Q: What does HSE06+D3 give for InAl3S4F4 [P3m1, No. 156]?
A: The theoretical Eg (direct) is 4.781 eV, the hole conductivity effective mass (directional harmonic mean) is 2.199 m0, the Voigt–Reuss–Hill shear modulus is 16.45 GPa, the VRH-averaged elastic modulus E is 43.08 GPa, the single-crystal elastic constant C11 is 90.07 GPa and the single-crystal elastic constant C12 is 31.53 GPa.

Q: What does HSEsol give for Sc8AsP5Te2 [Immm]?
A: The density of states N(E) averaged over approximately EF ± 0.4 eV is 0.218 states/eV per atom.

Q: What does GGA-PBEsol give for Mn2Mo2Cr3Ru [Pmmm] (at 9 GPa)?
A: The mean atomic volume is 12 Å^3/atom.

Task: estimate the PBEsol+DMFT result for Pd3Ni2Ir4 [Immm, No. 71].
Answer: largest lasting magnetic moment of any d shell in the paramagnetic regime 0.239 μB, largest unscreened (instantaneous) d-shell local moment 1.056 μB and quasiparticle mass enhancement 1.260

Task: estimate the PBEsol+DMFT result for TlFe2Se3 [Cmcm, No. 63] (fixed Fe2TlS3 cell).
Answer: largest lasting magnetic moment of any d shell in the paramagnetic regime 0.734 μB, largest unscreened (instantaneous) d-shell local moment 1.983 μB and quasiparticle mass enhancement 1.857

Q: What does r2SCAN0 give for Zn2Be2MgS5 [R3m, No. 160]?
A: The theoretical Eg (direct) is 5.053 eV.

Task: estimate the PET-MAD-S 1.6 (machine-learned potential) result for SrPbW2Se8 [I-4] (remark: without LO-TO splitting).
Answer: highest Γ-point phonon frequency 311 cm⁻¹

Task: estimate the r²SCAN result for Rb2FeSe2O6 [R-3m] (on the lattice of K2FeSe2O6).
Answer: net magnetic moment μ 0.4 μ_B/atom

Task: estimate the LDA result for PtCo2W [I4/mmm, No. 139] (under an applied pressure of 5 GPa).
Answer: net magnetic moment μ 0.0 μ_B/atom

Q: What does GGA-PBEsol give for Al3GaNb2 [R-3m, No. 166] (remark: without LO-TO splitting)?
A: The highest Γ-point phonon frequency is 540 cm⁻¹.

Task: estimate the r²SCAN result for GaAu2Sc3 [P4/mmm, No. 123].
Answer: bulk modulus B0 104 GPa

Task: estimate the GGA-PBEsol result for wurtzite AlP [P63mc] (-0.75% biaxial strain in the (0001) plane).
Answer: lattice parameter along the a axis 3.830 angstrom, unit-cell parameter c 6.362 angstrom, mass density 2.381 g/cc, average nearest-neighbor distance 2.355 angstrom, distance from phosphorus to the closest atom in its first coordination shell 2.355 angstrom and largest P–ligand distance in the first coordination shell 2.373 angstrom
When unstrained AlP (F-43m) is measured, the density is 2.42 g/cm³.

Task: estimate the PBEsol+DMFT result for V2ZrHfSe8 [P2/m, No. 10] (under an applied pressure of 2 GPa).
Answer: largest lasting magnetic moment of any d shell in the paramagnetic regime 0.924 μB, largest unscreened (instantaneous) d-shell local moment 1.998 μB and quasiparticle mass enhancement 1.831

Task: estimate the r²SCAN result for Na2SnBr4 [Cmmm].
Answer: electron effective mass m* 0.56 m0

Q: What does r²SCAN give for Ga3IrHf2 [R-3m, No. 166]?
A: The lattice parameter along the a axis is 5.187 angstrom, the unit-cell parameter c is 12.64 angstrom, the mass density is 12.82 g/cc and the average nearest-neighbor distance is 2.719 angstrom.

Task: estimate the GGA-PBEsol result for Ir2Ti3Hf3 [R32, No. 155].
Answer: density of states N(E) averaged over approximately EF ± 0.2 eV 1.193 states/eV per atom

Task: estimate the GGA-PBEsol result for Ga3N2P [R3, No. 146].
Answer: ΔEf -0.3 eV atom⁻¹

Q: What does GGA-PBEsol give for Ni8Nb3Ta [P3m1, No. 156]?
A: The mean atomic volume is 12 Å^3/atom.

Task: estimate the GGA-PBEsol result for AlScLa2O6 [I4/m, No. 87].
Answer: hole conductivity effective mass (directional harmonic mean) 1.019 m0 and 50th-percentile optical transition energy 8.197 eV

Q: What does GGA-PBEsol give for Ti2P2O9 [P21/c, No. 14] ([010] axis strained uniaxially by +1.6%) (remark: doubtful)?
A: The electron effective mass m* is 4.57 m0.

Q: What does GGA-PBEsol give for Cu2ZnSnO4 [P1]?
A: The theoretical bandgap energy is 0.3 eV.

Q: What does WC give for ReV [P21/m, No. 11] (strained +4.5% in shear between [010] and [100])?
A: The density of states N(E) averaged over approximately EF ± 0.2 eV is 0.614 states/eV per atom and the Fermi-surface average of vF is 5.146 10⁵ m/s.

Task: estimate the GGA-PBEsol result for BiSrCs [P4/nmm, No. 129].
Answer: imaginary part of the refractive index at 193 nm 0.932

Q: What does HSE06 give for WSTe [F-43m, No. 216]?
A: The theoretical bandgap energy is 0.0 eV.

Q: What does r2SCAN-L give for A15 SnV3 [Pm-3n, No. 223]?
A: The theoretical bandgap energy is 0.0 eV.
Experimentally, SnV3 (Pm-3n) has a band gap of 0 eV (A15, a metal, no gap).

Task: estimate the r²SCAN result for TiCo6Si5 [Cmmm] (at 3 GPa).
Answer: density of states N(E) averaged over approximately EF ± 0.4 eV 0.374 states/eV per atom, spin polarization around the Fermi energy 18.95 % and largest single-site spin moment (m_max) 1.100 μB

Q: What does GGA-PBEsol give for L21 Co2MnSi (+0.8% equibiaxial strain in (001))?
A: The net magnetic moment μ is 1.2 μ_B/atom.
In the lab, unstrained Co2MnSi (L2_1 full Heusler, Fm-3m) shows a saturation moment per atom of 1.268 μB (4 K, neutron diffraction).

Task: estimate the GGA-PBEsol result for wurtzite HgTe (fixed CdTe cell) (remark: without LO-TO splitting).
Answer: highest Γ-point phonon frequency 139 cm⁻¹
In experiments on HgTe (zinc blende, F-43m), the highest zone-centre phonon is 116 cm⁻¹ (film, 1.5 K, resonant Raman scattering).

Q: What does GGA-PBEsol give for W5Ti7 [Cmmm, No. 65] (+1.5% equibiaxial strain in (001))?
A: The density of states N(E) averaged over approximately EF ± 0.4 eV is 1.399 states/eV per atom, the strain energy is 5.288 meV/atom and the average in-plane stress (σxx + σyy)/2 (tensile > 0) is 3.666 GPa.

Q: What does HSE06 give for NiO [Fm-3m, No. 225] (remark: doubtful)?
A: The net magnetic moment μ is 1.0 μ_B/atom.

Task: estimate the MACE-MPA-0 (machine-learned potential) result for BaSr2Ca3O6 [C2].
Answer: lowest optical-branch frequency at the BZ center (negative for an imaginary mode) -25.42 cm⁻¹

Q: What does r²SCAN give for Bi2O2Te [I4/mmm] (+2.4% biaxial strain in the (100) plane)?
A: The unit-cell parameter c is 13.10 angstrom, the mass density is 9.132 g/cc, the average nearest-neighbor distance is 2.566 angstrom, the distance from oxygen to the closest atom in its first coordination shell is 2.335 angstrom, the largest O–ligand distance in the first coordination shell is 2.376 angstrom and the lattice strain perpendicular to the (100) planes is -1.748 %.
Measurements on unstrained Bi2O2Te (tetragonal layered, I4/mmm) find a = 3.98, c = 12.7 Å.